Simulation summary

LuCoH3 (#63), neutral vacant Co site, 30-atom cell by r²SCAN (remark: doubtful: a label or description may not fit the structure that was computed) → average outward displacement of the defect's nearest neighbors 0.059 Å
VNbMo2O10 (#99) by HISS → largest local magnetic moment (spin contribution) 0.766 Bohr magnetons
BaAuZnGa2 (#119) by r²SCAN → heat of formation -0.49 eV atom⁻¹
AlSiP3 (Pnma), Sb substituting for P (2-fold site), 1 in 24 by HSE → cell length a 5.898 Å, unit cell dimension b 9.921 Å, c-axis length 6.117 Å, mean dopant–neighbour distance over the 2 closest atoms 2.515 Å, per-atom volume change ΔV/V_0 1.556 %
AgMnSe2(10-10) (#164), 9.8 Å film by optB88-vdW (remark: doubtful: it includes the strain energy of another functional's geometry) → surface energy per unit area 0.61 J/m²
La2AuGa7 (P-4m2), neutral He interstitial, 30-atom cell by r²SCAN → maximum host-atom displacement 0.255 Å
Hf6FeSe2 (#157), neutral vacant Se site, 27-atom cell by PBEsol+DMFT → largest lasting magnetic moment of any d shell in the paramagnetic regime 0.253 Bohr magnetons, largest unscreened (instantaneous) d-shell local moment 1.748 Bohr magnetons
TaSi2C3 (Cmc21), (110) surface, 14.8 Å film by HSE12s → electronic density of states near the Fermi level (within about 0.2 eV) 0.265 states/eV per atom
ZnInNO (#29), neutral In antisite on the Zn site, 32-atom cell by HSE → calculated largest energy gap near the Fermi level 1.019 eV, calculated energy gap between occupied and unoccupied states 0.000 eV
MgCd4S3Se2 (R3m), (11-20) surface, 4.2 Å film by HSE → surface energy per unit area 0.31 J/m²
SnZnTe2 (P63mc), sheet, 2 layers by GW (G0W0 from r²SCAN) → calculated minimum direct band gap 1.478 eV
CoV(110) (#221), 6.1 Å film by N12 → net magnetic moment μ 0.34 Bohr magnetons per atom
LaTlI, sheet by r²SCAN → cell length a 4.739 Å, distance between the outermost atomic planes 8.302 Å
SiTe (#5), sheet, 2 layers by HSE06+D3 → average nearest-neighbour interatomic distance 2.450 Å, distance between the outermost atomic planes 10.99 Å, average layer-to-layer distance 7.053 Å
ZrMnRh2 (P4/mmm), neutral Rh vacancy, 32-atom cell by GGA-PBEsol (remark: not the ground state; doubtful: the result may have an error that comes from the set-up or the analysis) → largest local magnetic moment (spin contribution) 3.803 Bohr magnetons
Zr2AgIn(110) (#123), 4.4 Å film by r²SCAN+rVV10 → surface energy per unit area 1.63 J/m²
GdBi2O4Cl (#123), under -3% of biaxial strain in the (001) plane by GGA-PBEsol → cell length a 3.751 Å, c-axis length 9.084 Å [expt.: unstrained GdBi2O4Cl (P4/mmm): a = 3.876, c = 8.922 Å (powder, diffraction)]
PdNi5 (P-62m), (10-10) surface, 7.5 Å film by HSE (remark: doubtful: it includes the strain energy of another functional's geometry) → surface energy per unit area 1.60 J/m²
Hg13Bi2Se9Te6 (Cm), middle pair by rMS-RPBEl (remark: doubtful: it includes the strain energy of another functional's geometry) → pairwise interaction energy ΔE_int (positive = repulsive) 0.214 eV
Y3Mn3S8 (#166), neutral vacant Y site, 28-atom cell by GGA-PBEsol (remark: not the ground state) → average outward displacement of the defect's nearest neighbors -0.005 Å, maximum host-atom displacement 0.159 Å
MgY2(001) (#63), 13.5 Å film by HSE → work function 3.40 eV
Ba2PdCu3Sb4 (#21), Sn at the Sb position (site 2 of 3), 1 in 12 by HSEsol → electronic density of states near the Fermi level (within about 0.4 eV) 0.320 states/eV per atom
Ge4SSe3 (P21/m), neutral Se vacancy (site 1 of 3), 32-atom cell by HSE → calculated largest energy gap near the Fermi level 0.943 eV, calculated energy gap between occupied and unoccupied states 0.943 eV [expt.: GeS0.25Se0.75 (alloy, Pnma): band gap 1.27 eV (nanostructure, diffuse reflectance)]
Zn2Ge2AsSb3 (C2) by PET-OMat-S (machine-learned potential) → G_VRH 25.51 GPa, Hill Young's modulus E_H 64.52 GPa, max. Γ phonon freq. (computed cell) 230.8 cm⁻¹, VRH Poisson's ratio 0.265, polycrystalline longitudinal sound velocity 3.875 km s⁻¹, polycrystalline shear wave velocity 2.192 km s⁻¹
Ir3Ge(101) (#140), 4.4 Å film by r²SCAN → electronic density of states near the Fermi level (within about 0.2 eV) 0.924 states/eV per atom
Ag2Ga2Te3Se (#42) by GGA-PBEsol → calculated band gap 0.00 eV
WTi2O6 (#162) by GGA-PBEsol → bulk elastic modulus 251 GPa
BeCdSe2 (#31) by WC → effective mass of electrons 0.14 m_0
Ba4SrPbCa2Se6S2 (#1) by GGA-PBEsol (remark: doubtful) → harmonic average of the effective mass of holes over crystal directions 0.693 m_0
CrIr2Rh(100) (#119), 7.5 Å film by MACE-MPA-0 (machine-learned potential) → surface energy per unit area 2.51 J/m²
Ta2W3 (#69) by r²SCAN → cell length a 4.537 Å, unit cell dimension b 4.537 Å, c-axis length 16.13 Å, D_calc 18.27 g/cm3, average nearest-neighbour interatomic distance 2.759 Å, average bond length from W to its 8 closest atoms 2.774 Å
ordered TiBr0.5I2.5 (#38), S at the I position (site 2 of 3), 1 in 20 by r²SCAN+D3(BJ) (remark: doubtful) → unit cell dimension b 12.38 Å, c-axis length 7.008 Å, mean dopant–neighbour distance over the 2 closest atoms 2.279 Å